Calculated properties

Calculations on PtTe [No. 166] with PW91 yield an electronic density of states near the Fermi level (within about 0.2 eV) of 0.465 states/eV per atom and a mean Fermi speed of 8.158 10⁵ m/s.
Calculations on trigonal Te (10-11) (film thickness 9.6 Å) with DFT (PBEsol) yield a WF of 4.38 eV. Measurements on Te (A8, P3121) find a work function of 4.76 eV (photoelectric).
Calculations on Lu2Se3 (010) [No. 71] (film thickness 11.0 Å) with PET-MAD-S 1.6 (machine-learned potential) yield a surface energy σ of 0.46 J/m².
Calculations on Mg2CdZn3O6 [No. 8] with PBE+D3 yield an electron effective mass of 0.20 m_e.
With DFT (PBE), we obtain for CrIrCoPb [F-43m] a computed band-gap energy of 0.00 eV.
Calculations on the (001) surface of frohbergite (FeTe2) (film thickness 9.6 Å) with RPBE (remark: doubtful: it includes the strain energy of another functional's geometry) yield a surface energy σ of 0.81 J/m².
Calculations on ordered AlP0.2As0.8 (11-20) [No. 160] (film thickness 8.0 Å) with DFT (PBE) yield an E_vac − E_CBM of 4.23 eV.
With DFT (PBEsol), we obtain for In2GaAl2P5 [Cm] an electron effective mass of 0.34 m_e.
With DFT (PBEsol), we obtain for ordered LiZnAs0.75P0.25 [No. 215] a polycrystalline longitudinal sound velocity of 5.226 km/s, an isotropic aggregate VS of 3.190 km/s and a Debye temperature (elastic) of 411.9 K.
With DFT (PBEsol), we obtain for rock-salt PbSe (001) (film thickness 15.3 Å) a VBM depth below vacuum of 4.41 eV.
Calculations on pyrite-type PdSe2 (100) (film thickness 9.3 Å) with r2SCAN meta-GGA yield an electronic density of states near the Fermi level (within about 0.2 eV) of 0.395 states/eV per atom.
Calculations on a neutral missing Si atom in Pd6GeSi2 [No. 157] (27-atom supercell, referenced to the pure elements) with DFT (PBEsol) yield a ΔEf of 2.20 eV.
Calculations on Bi2O2Se (101) [No. 139] (film thickness 7.4 Å) with PET-OMat-S (machine-learned potential) yield a surface energy σ of 0.35 J/m².
With WC, we obtain for the (010) surface of InGa2Al3As6 [Cm] (12.2 Å film) (remark: doubtful: it includes the strain energy of another functional's geometry) a surface energy σ of 0.76 J/m².
With r2SCAN meta-GGA, we obtain for Ga substituting for Zn in Mg2ZnO3 [No. 164] (site fraction 1/4) a lattice constant a of 3.007 Å, a length of lattice vector c of 7.365 Å, an average nearest-neighbor distance at the 6-coordinate dopant site of 2.156 Å and a ΔV_atom/V_atom of 2.110 %.
Calculations on TiRe [No. 65] with DFT (PBE) yield a mean atomic volume of 15.3 Å3/atom. In experiments on TiRe (Pm-3m), the volume is 14.95 Å³/atom (diffraction).
Calculations on a neutral Te vacancy in Cd3SeTe2 [C2] (24-atom cell) with r2SCAN meta-GGA (remark: doubtful: the average over energy may be far from the value at the Fermi level itself, and can even change the other way) yield an electronic density of states near the Fermi level (within about 0.4 eV) of 0.008 states/eV per atom.
With r2SCAN meta-GGA, we obtain for D019 Zr3Al (0001) (film thickness 10.0 Å) an electronic density of states near the Fermi level (within about 0.2 eV) of 1.416 states/eV per atom.
With rev-vdW-DF2, we obtain for As substituting for Se (site 1 of 6) in PdTaNbSe6 [No. 8] (site fraction 1/30) an electronic density of states near the Fermi level (within about 0.4 eV) of 0.261 states/eV per atom.
With DFT-LDA, we obtain for Bi2Se3 (100) [No. 62] (film thickness 11.6 Å) a VBM depth below vacuum of 5.41 eV.
Calculations on a (100) surface slab of CoPd (≈8-Å-thick layer, film plane {110} in the underlying cubic frame, outermost Pd exchanged for Cu) with DFT (PBEsol) yield a magnetic moment of 1.02 μB/atom.
With DFT (PBEsol), we obtain for a neutral Pt vacancy in MnFePtNi [P4mm] (32-atom cell) a mean radial displacement of the defect's first coordination shell (positive outward) of -0.050 Å and a maximum displacement of a host atom from its unrelaxed position of 0.060 Å.
With DFT (PBEsol), we obtain for Ge-I an electronic density of states near the Fermi level (within about 0.4 eV) of 0.041 states/eV per atom, a GH of 47.67 GPa, a Hill Young's modulus EH of 116.1 GPa, an elastic tensor component C11 of 115.4 GPa, an elastic tensor component C12 of 45.05 GPa and an elastic tensor component C44 of 58.45 GPa. Experimentally, it has a shear modulus of 52 GPa (300 K, sqrt(C44(C11-C12)/2) from single-crystal constants), a Young's modulus of 133 GPa (single crystal, 298 K, whisker, along its axis), a C11 of 129.8 GPa (diamond structure, elastic wave velocity), a C12 of 48 GPa (cubic, single crystal, 298 K) and a C44 of 67.1 GPa (single crystal, 298 K).
With DFT (PBE), we obtain for C substituting for N (site 2 of 4) in Al2TaNbN4O2 [P1] (12.5% C) a net spin magnetic moment per cell of 1 μ_B and a maximum spin magnetic moment on a single atom of 0.392 μ_B.
With PET-OMat-S (machine-learned potential), we obtain for Hg substituting for Ga in GaAlO3 [No. 161] (site fraction 1/8) a substitution energy E_sub of 5.72 eV.
Calculations on SnBi [No. 119] with PET-OMAD-S (machine-learned potential) yield a mean atomic volume of 29.8 Å3/atom.
Calculations on ordered Al0.5In0.5N [No. 115] with DFT (PBEsol) yield a mean atomic volume of 12.8 Å3/atom.
With PET-OMat-S (machine-learned potential), we obtain for Bi substituting for Te in vacancy-ordered double perovskite Cs2TeCl6 (site fraction 1/4) a substitution energy E_sub of -0.71 eV.
Calculations on a neutral missing Nb atom (site 3 of 3) in Nb3MoN4 [No. 25] (32-atom supercell, referenced to the pure elements) with DFT (PBEsol) yield a ΔEf of 2.51 eV.
Calculations on a neutral N self-interstitial in ordered Ge0.5Si2.5N4 [No. 82] (28-atom supercell, referenced to the pure elements) with DFT (PBE) yield a ΔEf of 4.45 eV.
Calculations on the (100) surface of beta-Ga2O3 [C2/m] (12.1 Å film) with DFT (PBE) yield a surface energy σ of 0.46 J/m².
Calculations on Si8O15N [No. 5] with HSE06@PBE yield a computed width of the largest electronic gap close to EF of 3.519 eV, a computed HOMO-LUMO energy gap ΔEHL of 2.815 eV and a maximum spin magnetic moment on a single atom of 0.286 μ_B.